First-principles data

We ran DFT (r2SCAN) on cubic MoPtZr2 (Fm-3m, No. 225) (remark: without LO-TO splitting) and found that its highest zone-center phonon is 206 cm⁻¹.
We ran DFT (PBEsol) on trigonal InNiPdSn2 (P3m1, No. 156) (on the lattice of PdAuNiSn2) (remark: without LO-TO splitting) and found that its highest zone-center phonon is 195 cm⁻¹.
When Nb2Pt3 (I4/mmm) is calculated with hybrid DFT (HSE06) (remark: without LO-TO splitting), the highest zone-center phonon is 228 cm⁻¹.
When tetragonal AlInNa2Se4 (I-4, No. 82) (on the lattice of Ag2InAlSe4) is calculated with hybrid DFT (HSE06) (remark: without LO-TO splitting), the highest zone-center phonon is 377 cm⁻¹.
When monoclinic Cd3Mg2Se3Te3Zn (Cm, No. 8) is calculated with HISS (remark: without LO-TO splitting), the highest zone-center phonon is 247 cm⁻¹.
When tetragonal Na2O4W (I-42m, No. 121) is calculated with DFT (r2SCAN) (remark: without LO-TO splitting), the highest zone-center phonon is 939 cm⁻¹. In experiments on Na2O4W (cubic spinel, Fd-3m), the highest zone-centre phonon is 925 cm⁻¹ (powder, 300 K, Raman spectroscopy).
We ran DFT (PBEsol) on tetragonal MgSSe4Zn4 (I-4m2, No. 119) (+2% uniaxial strain along [001], other dimensions held) (remark: without LO-TO splitting) and found that its highest zone-center phonon is 335 cm⁻¹.
We ran DFT (PBEsol) on Ca3Al2S6 (R3) (remark: without LO-TO splitting) and found that its highest zone-center phonon is 489 cm⁻¹.